Computed values

We ran mBJ on HfTi2ZrO8 (space group Imm2, orthorhombic) and found that its calculated minimum direct band gap is 3.480 eV. When Ta4Pd5Au (space group Cmmm, orthorhombic) is calculated with HSE12, the average DOS within approximately ±0.2 eV of the Fermi level is 0.429 states/eV per atom. When gittinsite (CaZrSi2O7) is calculated with PBE0, the calculated minimum direct band gap is 7.371 eV. We ran vdW-DF-cx on ScPdAs (space group F-43m, cubic) and found that its calculated minimum direct band gap is 0.713 eV. When Pt8Cu2ZnHg (space group I4/mmm, tetragonal) is calculated with DFT (r2SCAN), the lowest q = 0 optical phonon frequency ν_opt (minus sign if imaginary) is 46.88 1/cm. When Ti2CoGa (space group F-43m, cubic) is calculated with DFT (r2SCAN) (remark: doubtful), the lattice parameter along the a axis is 6.092 angstrom, the density is 6.593 g/cm3 and the average distance from each atom to its closest neighbor is 2.638 angstrom. When SrIn5 (space group P6/mmm, hexagonal) (strained +1.12% in shear between [11-20] and [0001]) is calculated with TPSS, the average DOS within approximately ±0.2 eV of the Fermi level is 0.492 states/eV per atom. When CsBrF6 (space group R-3m, rhombohedral) (+2.25% (11-20) biaxial strain) is calculated with DFT (r2SCAN) (remark: without LO-TO splitting), the ω_max(Γ) is 558 1/cm. As measured, unstrained CsBrF6 (R-3) has a highest zone-centre phonon of 562 cm⁻¹ (powder, Raman).